Calculated properties

Within HSE06@PBE, AlB5N6 (space group P-62m) (uniaxial strain ∥ [1-100]: +1.5%) is found to have a computed bandgap of 5.17 eV.
In experiments on Ga0.5In0.5As (alloy), the band gap is 0.8 eV (polycrystal, 100 K, direct, n = 5e16 to 2.5e18 cm-3, photoconductivity). Within PBE+rVV10L, CuAu-I ordered GaInAs2 is found to have a computed bandgap of 0.00 eV.
Zr2GeSiO8 (space group I-4) was studied in HSE06@PBE, where its computed bandgap equals 6.32 eV.
Within DFT (PBE), WReSe4 (space group P-6m2) (at 2 GPa) is found to have a computed bandgap of 0.00 eV.
Within DFT (PBEsol), Y2LuLaO6 (space group Pm) (uniaxial strain ∥ [010]: -2%) is found to have a computed bandgap of 3.89 eV.
Experimentally, MgF2 (P42/mnm) has a band gap of 12.4 eV (reflectance). Within GW (G₀W₀@PBE), fluorite MgF2 (space group Fm-3m) is found to have a computed bandgap of 9.89 eV.
Within DFT (PBE), In2TeS (space group Ima2) (+2.4% biaxial strain in the (001) plane, other dimensions held) is found to have a computed bandgap of 0.00 eV.
Within WC, vacancy-ordered double perovskite Rb2SeBr6 (space group Fm-3m) is found to have a computed bandgap of 1.72 eV.
In4SbAs2P (space group P-42m) was studied in r2SCAN meta-GGA (remark: doubtful: so small a gap may close between the k-points), where its computed bandgap equals 0.06 eV.
Within DFT (PBE), Cr2CN (space group R-3m) (ferromagnetic configuration) is found to have a computed bandgap of 0.00 eV.
SnGe2Sb2Se6 (space group R3m) was studied in r2SCAN+rVV10, where its computed bandgap equals 0.00 eV.
AlScN2 (space group P-3m1) (+1.5% isotropic strain within the (0001) plane) was studied in rSCAN, where its computed bandgap equals 0.65 eV.
Sn6SSe5 (space group Amm2) (-3% isotropic strain within the (001) plane) was studied in HSE06 hybrid DFT, where its computed bandgap equals 0.00 eV.
P-AuBr was studied in r2SCAN+rVV10, where its computed bandgap equals 1.81 eV.
In experiments on unstrained AlN (wurtzite, P63mc), the band gap is 6.2 eV (298 K). Within revPBE+D3(BJ), wurtzite AlN (space group P63mc) (+1% biaxial strain in the (10-10) plane, other dimensions held) is found to have a computed bandgap of 4.45 eV.
TaAlO4 (space group C2/c) was studied in rev-vdW-DF2, where its computed bandgap equals 3.25 eV.